Within DFT (PBEsol), CdLaCuAsP in Cm is found to have a cell volume per atom of 21.4 Å³/atom.
In the lab, YTe (Fm-3m) shows a volume of 28.57 Å³/atom (diffraction). Within DFT-LDA, rocksalt yttrium monotelluride in #225 is found to have a cell volume per atom of 27.4 Å³/atom.
Lu4InGaN2 in P-6m2 was studied in HSE06 hybrid DFT, where its cell volume per atom equals 18.9 Å³/atom.
Within PET-MAD-S 1.6 (machine-learned potential), PtMo2W in #38 is found to have a cell volume per atom of 15.6 Å³/atom.
Within PET-MAD-S 1.6 (machine-learned potential), ZnRh7 in Fm-3m is found to have a cell volume per atom of 13.6 Å³/atom.
Rh4Cu2In2BC in I4/mmm was studied in HSE06 hybrid DFT, where its cell volume per atom equals 13.3 Å³/atom.
Within SevenNet-0 (machine-learned potential), Pb7S3SeTe3 in #160 is found to have a cell volume per atom of 30.9 Å³/atom.
Within DFT (PBEsol), In2Ti6N in #123 is found to have a cell volume per atom of 15.7 Å³/atom.